First-principles data

| Crystal | Space group | Case | Functional | Remark | Result | expt. |
|---|---|---|---|---|---|---|
| LiMg₂Ag intermetallic | Fm3̄m | - | PW91 | - | volume 18.6 Å³/atom | - |
| bismuth sulfide (Bi₂S₃) | R3̄m | - | PBE+D3(BJ) | - | calculated band gap 0.57 eV | Bi2S3 (Pnma): band gap = 1.3 eV (298 K) |
| VNiCu intermetallic | Imm2 | -1.5% uniaxial strain along [001] | GGA-PBEsol | - | volume 11.3 Å³/atom | - |
| aluminum molybdenum nitride (AlMoN₂) | R3̄m | - | LDA | - | density of states within about 0.2 eV of the Fermi level 0.289 states/eV per atom; mean Fermi velocity 6.135 10⁵ m/s | - |
| NiSi2 | Fm-3m | - | GGA-PBE | - | volume 13.5 Å³/atom | volume = 13.17 Å³/atom (diffraction) |
| ordered Hf₀.₇₅Zr₀.₂₅O₂ | Amm2 | -1.6% uniaxial strain along [010] | PET-OMAD-S (machine-learned potential) | - | energy relative to the unstrained cell 2.210 meV/atom; uniaxial stress, positive in tension -4.071 GPa | - |
| YAu₂ intermetallic | I4/mmm | on the lattice of ScAu2 | r²SCAN | without LO-TO splitting | highest zone-center phonon 213 cm-1 | - |
| Al₂NP | R3m | -1.5% biaxial strain in the (0001) plane | revPBE | without LO-TO splitting | highest zone-center phonon 622 cm-1 | - |
| silver antimonide (Ag₃Sb) | Pmm2 | -2% biaxial strain in the (100) plane | PW91 | - | calculated band gap 0.00 eV | unstrained Ag3Sb (phase not stated): band gap = 0 eV (metallic, no gap) |
| HfGeO₄ | Cmmm | - | GGA-PBE | - | volume 11.3 Å³/atom | HfGeO4 (I41/a): volume = 10.34 Å³/atom (diffraction) |
| CeRhZn₂In₃ intermetallic | P4̄m2 | on the lattice of CeRhCd2In3 | GGA-PBEsol | - | mean distance to the nearest neighbour 2.859 Å; mean distance from the Zn site to its 11 nearest neighbours 3.118 Å | - |
| alpha-quartz SiO2 | P3221 | +1% uniaxial strain along [0001] | PW91 | - | calculated smallest direct gap 5.955 eV | unstrained SiO2 (P42/mnm): optical gap = 8.75 eV (single crystal, 290 K, optical absorption threshold) |